Calculated properties

r²SCAN run on YCo3Ni2 (P6/mmm) finished: largest atomic magnetic moment = 1.87 Bohr magnetons, saturation magnetization = 0.82 T, magnitude of the spin polarization at the Fermi level = 68 %, FM stabilisation energy against the most favourable competing order = 26 meV per magnetic atom
r²SCAN+U run on CuFe2(PO4)3 (P-1) finished: largest atomic magnetic moment = 4.00 Bohr magnetons, saturation magnetization = 0.00 T, FM stabilisation energy against the most favourable competing order = -20 meV per magnetic atom
r²SCAN+U run on La3VO6 (Cmc2_1) (remark: the magnetic order is undecided) finished: largest atomic magnetic moment = 1.44 Bohr magnetons, saturation magnetization = 0.15 T, FM stabilisation energy against the most favourable competing order = 0.0 meV per magnetic atom
r²SCAN+U run on tondiite Cu3Mg(OH)6Cl2 (remark: the magnetic order is undecided) finished: largest atomic magnetic moment = 0.73 Bohr magnetons, saturation magnetization = 0.00 T, FM stabilisation energy against the most favourable competing order = -16 meV per magnetic atom
r²SCAN run on CoRu3 (P6_3/mmc) finished: largest atomic magnetic moment = 1.34 Bohr magnetons, saturation magnetization = 0.00 T, magnitude of the spin polarization at the Fermi level = 0.00 %, FM stabilisation energy against the most favourable competing order = -36 meV per magnetic atom
r²SCAN run on ScIr3B2 (P6/mmm) (remark: the magnetic order is undecided) finished: largest atomic magnetic moment = 0.25 Bohr magnetons, saturation magnetization = 0.00 T, magnitude of the spin polarization at the Fermi level = 0.00 %, FM stabilisation energy against the most favourable competing order = -1 meV per magnetic atom
r²SCAN+U run on GeV3O9 (P4/ncc) finished: largest atomic magnetic moment = 0.67 Bohr magnetons, saturation magnetization = 0.00 T, FM stabilisation energy against the most favourable competing order = -2 meV per magnetic atom
r²SCAN run on NpRu2Si2 (I4/mmm) finished: largest atomic magnetic moment = 3.62 Bohr magnetons, saturation magnetization = 0.00 T, magnitude of the spin polarization at the Fermi level = 0.00 %, FM stabilisation energy against the most favourable competing order = -95 meV per magnetic atom [experimental value: ordered moment = 1.5 μB (for Np)]
r²SCAN+U run on Cr3Ta8O24 (P2/m) (remark: the magnetic order is undecided) finished: largest atomic magnetic moment = 2.67 Bohr magnetons, saturation magnetization = 0.08 T, magnitude of the spin polarization at the Fermi level = 1 %, FM stabilisation energy against the most favourable competing order = -4 meV per magnetic atom
r²SCAN run on GdNbRu2 (Fm-3m) finished: largest atomic magnetic moment = 7.02 Bohr magnetons, saturation magnetization = 1.16 T, magnitude of the spin polarization at the Fermi level = 18 %, FM stabilisation energy against the most favourable competing order = 5 meV per magnetic atom
r²SCAN run on MnPd19 (P4/mmm) finished: largest atomic magnetic moment = 4.18 Bohr magnetons, saturation magnetization = 0.45 T, magnitude of the spin polarization at the Fermi level = 69 %, FM stabilisation energy against the most favourable competing order = 58 meV per magnetic atom
r²SCAN run on C14 Nb2Co3Si (remark: the magnetic order is undecided) finished: largest atomic magnetic moment = 0.64 Bohr magnetons, saturation magnetization = 0.00 T, magnitude of the spin polarization at the Fermi level = 0.00 %, FM stabilisation energy against the most favourable competing order = -3 meV per magnetic atom